{"formula": "CdGa₄P₄Se", "sg": "R3m", "xc": "M06-2X", "calculated electronic band gap [eV]": 4.5}
{"formula": "Nb₂PdSi₂", "sg": "Immm", "case": "under uniaxial strain of +0.75% in the [100] direction", "xc": "DFT-r2SCAN", "electronic density of states near the Fermi level (within about 0.2 eV) [states/eV per atom]": 0.303, "strain energy [meV atom⁻¹]": 0.592, "longitudinal stress in uniaxial tension (+) or compression (−) [GPa]": 1.739}
{"formula": "AgCuAsO₄", "sg": "I4̄", "case": "sheared by +4.5% between the [100] and [001] axes", "xc": "r2SCAN-L", "highest spin moment of any atom [Bohr magnetons]": 0.599}
{"formula": "RbAg₂CuS₂", "sg": "I4/mmm", "case": "lattice fixed to that of RbNa₂CuS₂", "xc": "MACE-MPA-0 (machine-learned potential)", "remark": "without LO-TO splitting", "highest Γ-point phonon frequency [cm-1]": 360}
{"formula": "Zr₂InSn", "sg": "P4/mmm", "xc": "DFT-r2SCAN", "remark": "doubtful", "ħω_p,c [eV]": 3.446}
{"formula": "chalcopyrite CuGaS2", "sg": "I-42d", "case": "+1.5% biaxial strain in the (001) plane", "expt.": "unstrained CuGaS2 (I-42d): band gap 2.43 eV", "xc": "MS-PBEl", "calculated electronic band gap [eV]": 0.9}
{"formula": "VO₂ (vanadium(IV) oxide)", "sg": "Pnnm", "case": "lattice fixed to that of MnO₂", "xc": "DFT-PBEsol", "mean NN distance [Å]": 1.854, "average distance from the V site to its 6 nearest neighbors [Å]": 1.876}
{"formula": "Hf₂RuPd", "sg": "Fm3̄m", "xc": "TM", "enthalpy of formation [eV per atom]": -0.7}
{"formula": "FeRhCoSi", "sg": "F4̄3m", "case": "under uniaxial strain of -2% in the [001] direction", "xc": "r2SCAN+SOC", "total magnetic moment per atom [Bohr magnetons per atom]": 1.4}
{"formula": "zinc-blende GaN", "sg": "F-43m", "case": "+3% shear strain between [110] and [001]", "expt.": "unstrained GaN (zincblende, F-43m): band gap 3.28 eV (0 K)", "xc": "DFT-HSE06", "calculated electronic band gap [eV]": 2.9}
{"formula": "3R-molybdenum(IV) selenide", "sg": "R3m", "case": "ε_biax = +2.4% in the (0001) plane", "expt.": "unstrained MoSe2 (P63/mmc): smallest direct gap 1.47 eV (single crystal, optical absorption)", "xc": "DD-RSH-CAM", "calculated direct band gap [eV]": 1.596}
{"formula": "LiIn₃Sb₂Te₂", "sg": "P4̄m2", "xc": "DFT-PBEsol", "arithmetic mean of the Voigt and Reuss shear moduli [GPa]": 14.66, "polycrystalline Young's modulus (Hill) [GPa]": 38.26, "elastic constant C11 [GPa]": 63.37, "elastic constant C12 [GPa]": 15.97, "elastic constant C13 [GPa]": 24.98}
{"formula": "ScInAl2N4", "sg": "C2/m", "xc": "DFT-HSE06", "calculated electronic band gap [eV]": 3.2}
{"formula": "Hf₃SSe₄Te", "sg": "P3m1", "xc": "r2SCAN+D3(BJ)", "a-axis length [Å]": 3.761, "c lattice constant [Å]": 18.80, "crystallographic density D_x [g/cc]": 7.290, "mean NN distance [Å]": 2.662, "shortest Te–neighbor distance in the first coordination shell [Å]": 2.868, "longest Te–neighbour distance in the first coordination sphere [Å]": 2.868}
{"formula": "InTe (indium(II) telluride)", "sg": "Fm3̄m", "case": "sheared by +1.5% between the [001] and [110] axes", "expt.": "unstrained InTe (I4/mcm): band gap 0.22 eV (polycrystal, optical absorption)", "xc": "DFT-r2SCAN", "calculated electronic band gap [eV]": 0.0}
{"formula": "LaYTl₂Te₄", "sg": "P2/m", "xc": "DFT-r2SCAN", "mean atomic volume [Å3/atom]": 37}